palladium monoselenide (space group P4_2/m), at T = 300 K / r2SCAN meta-GGA / a-axis lattice thermal conductivity 10 W m-1 K-1 / κL,b 10 W m-1 K-1 / LTC along the c-axis 7.5 W m-1 K-1
Fe2Se3S (space group Pm), at 300 K / r2SCAN meta-GGA / a-axis lattice thermal conductivity 20 W m-1 K-1 / κL,b 28 W m-1 K-1 / LTC along the c-axis 20 W m-1 K-1
Al2CaSe2S2 (space group Cccm), at T = 300 K / r2SCAN meta-GGA / lattice thermal conductivity κL 1.9 W m-1 K-1 / lattice thermal conductivity without isotope scattering 2.0 W m-1 K-1 / lattice thermal conductivity κL for 100 nm grains 1.6 W m-1 K-1 / phononic thermal diffusivity 1.3 mm²/s / isochoric volumetric heat capacity 1.55 MJ/(m³ K) / Cv-weighted anharmonic phonon linewidth as % of frequency 2.4
IrMgBiO6 (space group P-31c), at T = 300 K / r2SCAN meta-GGA / lattice thermal conductivity κL 5.1 W m-1 K-1 / lattice thermal conductivity without isotope scattering 5.1 W m-1 K-1 / lattice thermal conductivity κL for 100 nm grains 3.6 W m-1 K-1 / phononic thermal diffusivity 1.9 mm²/s / isochoric volumetric heat capacity 2.66 MJ/(m³ K) / Cv-weighted anharmonic phonon linewidth as % of frequency 1.9
Ga5P3Se2S (space group Pmm2), at T = 600 K / r2SCAN meta-GGA / a-axis lattice thermal conductivity 11 W m-1 K-1 / κL,b 5.1 W m-1 K-1 / LTC along the c-axis 6.5 W m-1 K-1
Mg3ZnO4 (space group Pmmm), at 300 K / r2SCAN meta-GGA / lattice thermal conductivity κL 19 W m-1 K-1 / lattice thermal conductivity without isotope scattering 20 W m-1 K-1 / lattice thermal conductivity κL for 100 nm grains 9.7 W m-1 K-1 / phononic thermal diffusivity 5.7 mm²/s / isochoric volumetric heat capacity 3.38 MJ/(m³ K) / Cv-weighted anharmonic phonon linewidth as % of frequency 1.5
maricite-type sodium iron(II) phosphate, at T = 300 K / r²SCAN+U / lattice thermal conductivity κL 1.8 W m-1 K-1 / lattice thermal conductivity without isotope scattering 1.8 W m-1 K-1 / lattice thermal conductivity κL for 100 nm grains 1.6 W m-1 K-1 / phononic thermal diffusivity 0.68 mm²/s / isochoric volumetric heat capacity 2.64 MJ/(m³ K) / Cv-weighted anharmonic phonon linewidth as % of frequency 4.8
Na3Li3In2F12 (space group Ia-3d), at 300 K / r2SCAN meta-GGA / lattice thermal conductivity κL 1.3 W m-1 K-1 / lattice thermal conductivity without isotope scattering 1.3 W m-1 K-1 / lattice thermal conductivity κL for 100 nm grains 1.2 W m-1 K-1 / phononic thermal diffusivity 0.45 mm²/s / isochoric volumetric heat capacity 2.80 MJ/(m³ K) / Cv-weighted anharmonic phonon linewidth as % of frequency 7.5
CoZnF4 (space group P2_1/c), at T = 300 K / r²SCAN+U / a-axis lattice thermal conductivity 7.5 W m-1 K-1 / κL,b 6.7 W m-1 K-1 / LTC along the c-axis 7.9 W m-1 K-1
CrBeNd3S7 (space group P6_3), at T = 600 K / r2SCAN meta-GGA / lattice thermal conductivity κL 1.4 W m-1 K-1 / lattice thermal conductivity without isotope scattering 1.4 W m-1 K-1 / lattice thermal conductivity κL for 100 nm grains 1.1 W m-1 K-1 / phononic thermal diffusivity 0.73 mm²/s / isochoric volumetric heat capacity 1.87 MJ/(m³ K) / Cv-weighted anharmonic phonon linewidth as % of frequency 3.4
Y6Sr2BaO12 (space group P-6), at T = 300 K / r2SCAN meta-GGA / lattice thermal conductivity κL 3.0 W m-1 K-1 / lattice thermal conductivity without isotope scattering 3.0 W m-1 K-1 / lattice thermal conductivity κL for 100 nm grains 2.4 W m-1 K-1 / phononic thermal diffusivity 1.3 mm²/s / isochoric volumetric heat capacity 2.32 MJ/(m³ K) / Cv-weighted anharmonic phonon linewidth as % of frequency 3.5
MgVF4 (space group Cmmm), at 600 K / r²SCAN+U / a-axis lattice thermal conductivity 6.4 W m-1 K-1 / κL,b 6.1 W m-1 K-1 / LTC along the c-axis 9.7 W m-1 K-1
příbramite (copper antimony diselenide), at T = 300 K / r²SCAN+rVV10 / lattice thermal conductivity κL 1.7 W m-1 K-1 / lattice thermal conductivity without isotope scattering 1.7 W m-1 K-1 / lattice thermal conductivity κL for 100 nm grains 1.1 W m-1 K-1 / phononic thermal diffusivity 1.0 mm²/s / isochoric volumetric heat capacity 1.70 MJ/(m³ K) / Cv-weighted anharmonic phonon linewidth as % of frequency 4.6; vs measured: thermal conductivity 2 W/(m K) (polycrystal, 295 K)
Yb3P6O6N8 (space group P-3), at T = 300 K / r2SCAN meta-GGA / lattice thermal conductivity κL 1.4 W m-1 K-1 / lattice thermal conductivity without isotope scattering 1.4 W m-1 K-1 / lattice thermal conductivity κL for 100 nm grains 1.4 W m-1 K-1 / phononic thermal diffusivity 0.64 mm²/s / isochoric volumetric heat capacity 2.24 MJ/(m³ K) / Cv-weighted anharmonic phonon linewidth as % of frequency 4.2
tungsten(IV) telluride (space group P-6m2), at T = 300 K / r²SCAN+rVV10 / lattice thermal conductivity κL 20 W m-1 K-1 / lattice thermal conductivity without isotope scattering 20 W m-1 K-1 / lattice thermal conductivity κL for 100 nm grains 8.3 W m-1 K-1 / phononic thermal diffusivity 13 mm²/s / isochoric volumetric heat capacity 1.51 MJ/(m³ K) / Cv-weighted anharmonic phonon linewidth as % of frequency 0.36
Pd3P2Se6S2 (space group P-3m1), at 600 K / r²SCAN+rVV10 / lattice thermal conductivity κL 0.82 W m-1 K-1 / lattice thermal conductivity without isotope scattering 0.83 W m-1 K-1 / lattice thermal conductivity κL for 100 nm grains 0.67 W m-1 K-1 / phononic thermal diffusivity 0.51 mm²/s / isochoric volumetric heat capacity 1.61 MJ/(m³ K) / Cv-weighted anharmonic phonon linewidth as % of frequency 3.0